r2SCAN meta-GGA predicts that scandium monoselenide (No. 160) has a volume of 20.5 Å³ per atom. As measured, ScSe (Fm-3m) has a volume of 20.09 Å³/atom (diffraction).
r2SCAN+rVV10 gives RbInTe$_2$ (No. 140) a magnetic moment of 0.00 μB per atom.
HSE06 hybrid DFT gives Ba$_5$Ta$_2$O$_{10}$ (No. 40) a theoretical band gap of 4.26 eV.
r2SCAN meta-GGA gives a neutral strontium vacancy defect ($\mathrm{v_{Sr}}$) in SrAgSn$_3$ (No. 107) a change of the net moment by a vacancy of 0.00 μB.
r2SCAN meta-GGA gives a (110) slab of Ti$_3$GaN (No. 221) a surface energy of 2.07 J/m².
r2SCAN meta-GGA gives LuNiB$_4$ (No. 139) a density of 7.91 g/cm³, an energy above competing phases of -10 meV/atom, a cohesive energy of 6.22 eV/atom and a states at Fermi level of 0.26 per eV per atom.
r2SCAN meta-GGA gives Sn$_2$GeO$_6$ (No. 136) a formation energy of -1.82 eV per atom.
r2SCAN+rVV10 predicts that RbBiSe$_2$ (No. 166) has a volume of 31.6 Å³ per atom.
r2SCAN+rVV10 gives an interstitial hydrogen atom ($\mathrm{H_{i}}$) in Pt$_2$Sb$_3$Te (No. 4) a binding energy of one added H atom of -0.91 eV, a volume that one added H atom takes up of 1.5 Å³ and a change of the cell's net moment with one H atom added of 0.00 μB.
r2SCAN meta-GGA gives Sc4Ir7As6 (Im-3m) a theoretical band gap of 0.00 eV.
r2SCAN meta-GGA predicts that BiCuS (No. 62) has a density of 7.06 g/cm³, an energy above competing phases of 75 meV/atom, a cohesive energy of 3.21 eV/atom and a states at Fermi level of 0.03 per eV per atom.
r2SCAN+rVV10 predicts that monoclinic CsTa₂₀Te₃Se₅ (Cm, No. 8) has a volume of 23.4 Å³ per atom.
r2SCAN+U predicts that Y$_2$Be$_2$MnSi$_2$O$_{10}$ (No. 14) has a density of 4.35 g/cm³ and an energy above competing phases of -18 meV/atom.
r2SCAN meta-GGA predicts that a (011) slab of TaIrB (No. 62) has a work function of 5.39 eV.
r2SCAN meta-GGA gives a neutral oxygen vacancy defect ($\mathrm{v_{O}}$) in Li$_5$Mn$_6$O$_{16}$ (No. 155) a change of the net moment by a vacancy of 2 μB.
r2SCAN+D4 predicts that P$_{15}$S$_2$ (No. 7) has a density of 2.44 g/cm³ and an energy above competing phases of 34 meV/atom.
r2SCAN meta-GGA predicts that a (10-11) slab of Ti$_8$P$_9$ (No. 194) has a surface energy of 1.33 J/m².
r2SCAN+rVV10 predicts that Cu$_6$B$_3$CN$_4$ (No. 156) has a magnetic moment of 0.00 μB per atom.
r2SCAN+rVV10 predicts that Al$_5$As$_3$S$_3$ (No. 7) has a volume of 22.6 Å³ per atom.
the study of doping limits (r2SCAN+rVV10, against HSE06's band edges) predicts that BaSiP2 (I-42d) has a p-type doping limit above the valence-band top of -0.52 eV and a n-type doping limit below the conduction-band bottom of -0.12 eV.
r2SCAN meta-GGA gives UAl$_2$Si (No. 123) a magnetic moment of 0.00 μB per atom.
r2SCAN meta-GGA predicts that a (10-10) slab of La$_3$TaS$_7$ (No. 173) has an ionization energy of 5.87 eV.
DFT (PBEsol) gives Ti$_4$CuAu$_3$ (No. 25) a density of 11.19 g/cm³, an energy above competing phases of 53 meV/atom and a states at Fermi level of 0.77 per eV per atom.
r2SCAN meta-GGA gives a (010) slab of aluminium selenide (No. 9) (remark: edges about 0.6 eV deeper on a face of like energy) a semilocal ionisation energy of 5.92 eV and a semilocal electron affinity of 3.41 eV.